[vdW-DF-C09] cubic Pt3 Rh1 in Pm3̄m, No. 221, at 6 GPa: density of states within about 0.2 eV of the Fermi level = 1.766 states/eV per atom, mean Fermi velocity = 3.226 10⁵ m/s
[r²SCAN] monoclinic Au5 Rh3 Ta4 in Cm, No. 8: density of states within about 0.4 eV of the Fermi level = 0.636 states/eV per atom, highest zone-centre vibration of the computed cell = 196.1 cm⁻¹, energy of mixing from TaRh2 and TaAu2 in the Cmcm structure = 21.73 meV/atom
[LDA] trigonal Ir1 La1 Sr1 in P3m1, No. 156: density of states within about 0.2 eV of the Fermi level = 0.511 states/eV per atom
[r²SCAN] Cs4Cu2AuAg in Pmm2: density = 4.936 g/cm³, mean distance to the nearest neighbour = 2.996 Å, lattice constant a = 4.950 Å, lattice constant b = 5.552 Å, lattice constant c = 11.79 Å, mean distance from Au to its 2 nearest neighbours = 2.522 Å
[GGA-PBEsol] tetragonal Ba1 Pt1 Si1 Sn2 in I4mm, No. 107: formation energy = -0.71 eV/atom
[MACE-MPA-0+D3(BJ) (machine-learned potential)] monoclinic As2 Ge1 Mg1 O8 in C2/m, No. 12: volume = 11.5 Å³/atom
[optB86b-vdW] orthorhombic Bi2 Sc3 Se1 in Immm, No. 71: density of states within about 0.2 eV of the Fermi level = 0.441 states/eV per atom
[GGA-PBEsol] orthorhombic Al1 Mn1 Si1 in Pnma, No. 62 (remark: without LO-TO splitting): highest zone-center phonon = 510 cm-1
[MACE-MPA-0 (machine-learned potential)] TiWCoCu in Pmmm, +1% uniaxial strain along [001] (remark: without LO-TO splitting): highest zone-center phonon = 262 cm-1
[r²SCAN] monoclinic Au1 Br3 F1 K1 Rb1 in Pm, No. 6 (remark: without LO-TO splitting): highest zone-center phonon = 283 cm-1
[MS2] orthorhombic Ga3 In2 N4 Sb1 in Imm2, No. 44: density of states within about 0.2 eV of the Fermi level = 0.119 states/eV per atom
[r²SCAN] orthorhombic Ag1 Al1 O2 in Pna2₁, No. 33: volume = 12.7 Å³/atom [measured: volume = 12.73 Å³/atom (diffraction)]